crystal  symmetry  system  functional  remark  result  lab value
beta-SiC  -  +2.4% shear strain between [001] and [110]  GFN1-xTB (tight binding)  -  hole mass (harmonic mean over directions) 0.756 m_e; energy relative to the unstrained cell 3.600 meV/atom; shear stress 4.249 GPa  unstrained SiC (3C, F-43m): hole mass 0.45 m_e
AgSbSe2  R-3m  on the lattice of AgAsSe2  LDA  -  density of states within about 0.2 eV of the Fermi level 0.245 states/eV per atom; mean Fermi velocity 6.863 10⁵ m/s  -
wurtzite ZnS  -  started as wurtzite  PBEsol  -  energy relative to the R3m structure 1.87 meV/atom  -
Ta2O5  I4/mmm  at 7.5 GPa  r2SCAN+rVV10  -  calculated band gap 2.25 eV  Ta2O5 (phase not stated) at ambient pressure: band gap 4.0 eV
defect chalcopyrite HgGa2Se4  I-4  +0.75% uniaxial strain along [001]  PBEsol  -  mean transverse strain -0.291 %  -
ordered Mg0.75Zn0.25O  Pm-3m, no. 221  -  PBE  -  formation energy -2.37 eV/atom  -
Sr3Ti2NbO9  P4/mmm, no. 123  -  SevenNet-l3i5 (machine-learned potential)  -  shear modulus (Hill average) 83.93 GPa; Young's modulus (Hill average) 214.2 GPa; elastic constant C11 298.3 GPa; elastic constant C12 95.41 GPa; elastic constant C13 91.81 GPa; elastic constant C33 282.1 GPa  -
Sc2InAl3Mg3O12  Cm, no. 8  +1.5% biaxial strain in the (001) plane  r2SCAN  doubtful  hole mass (harmonic mean over directions) 2.336 m_e  -
FeNiO3  R-3, no. 148  +2% biaxial strain in the (10-10) plane  PBE  -  calculated band gap 0.00 eV  -
wurtzite AlSb  -  -  HSE06@PBE  -  calculated band gap 1.59 eV  AlSb (phase not stated): band gap 1.6 eV (indirect, conduction minimum near X)
FeCoNi  I4mm, no. 107  -  r2SCAN  -  magnetic moment 1.75 μB/atom  Fe0.333Co0.333Ni0.333 (alloy, Fm-3m): saturation moment per atom 1.702 μB (5 K, SQUID magnetometry)
ScVAs3I3  Pm, no. 6  +2.4% biaxial strain in the (001) plane, other dimensions held  PBE+D3(BJ)  -  mean distance to the nearest neighbour 2.638 Å; shortest distance from V to its first shell of neighbours 2.597 Å; longest distance from V to its first shell of neighbours 3.066 Å  -
SnSi4C5  R3m  -  PET-MAD-S 1.6 (machine-learned potential)  without LO-TO splitting  highest zone-center phonon 932 cm-1  -
M'-YTaO4  -  +1% uniaxial strain along [010]  PET-OMat-S (machine-learned potential)  -  volume 12.7 Å³/atom  unstrained YTaO4 (P2/c): volume 12.25 Å³/atom (diffraction)
NbMo2ReS8  P3m1, no. 156  -1.5% biaxial strain in the (0001) plane  HSE06  -  calculated band gap 0.00 eV  -
ZrMo2O8  -  ultrathin sheet  r2SCAN  -  electron affinity 5.50 eV  -
L12 Pt3Zn  Pm-3m  -  PET-MAD-S 1.6 (machine-learned potential)  -  formation energy -0.38 eV/atom  -
KScNb2O6  I-42m, no. 121  -  PBEsol  -  volume 12.0 Å³/atom  -
LiAgClBr  P4/mmm  -1.2% biaxial strain in the (100) plane  MACE-MPA-0 (machine-learned potential)  without LO-TO splitting  highest zone-center phonon 151 cm-1  -
WRe3B8  Imm2  +2.4% biaxial strain in the (001) plane  PBE  -  calculated band gap 0.00 eV  -
ErNd2Ni3Ga8  Immm, no. 71  -  PBE  -  lattice constant a 4.242 Å; lattice constant b 9.685 Å; lattice constant c 12.19 Å  -
Li2HOCl  Pnma, no. 62  -  PBEsol  -  lattice constant a 9.649 Å; lattice constant b 5.410 Å; lattice constant c 5.544 Å; density 1.523 g/cm³; mean distance to the nearest neighbour 1.612 Å  -
PbAl2HfO6  P4/mmm, no. 123  -  r2SCAN  -  volume 10.1 Å³/atom  -
Ta4Al3Ru  Im-3m, no. 229  -  PBEsol  -  volume 16.0 Å³/atom  -